Simulation summary

## PtEr (Pnma)
r2SCAN meta-GGA results
remark: doubtful: it includes the strain energy of another functional's geometry
formation energy: -1.54 eV atom⁻¹
observed: formation enthalpy -237 kJ/mol, or -1.23 eV/atom (powder, direct synthesis calorimetry)

## Ti3Se5Te (P31m)
BEEF-vdW results
formation energy: -1.03 eV atom⁻¹

## BiInRb2Br6 (R3)
r2SCAN meta-GGA results
formation energy: -1.42 eV atom⁻¹

## IrZrAs (Imm2)
r2SCAN+rVV10 results
remark: doubtful: it includes the strain energy of another functional's geometry
formation energy: -1.02 eV atom⁻¹

## Ga2InTeSe2 (Cm), ultrathin sheet, 1L nanosheet
r2SCAN+D3(BJ) results
formation energy: -0.51 eV atom⁻¹

## MoNb3ZrHfN6 (Amm2)
HSE06 hybrid DFT results
remark: doubtful: it includes the strain energy of another functional's geometry
formation energy: -1.21 eV atom⁻¹

## InRh2Y3 (P4/mmm)
rev-vdW-DF2 results
remark: doubtful: it includes the strain energy of another functional's geometry
formation energy: -0.75 eV atom⁻¹

## Rh2ZnPdBi8 (I4/mmm)
r2SCAN-L results
formation energy: -0.10 eV atom⁻¹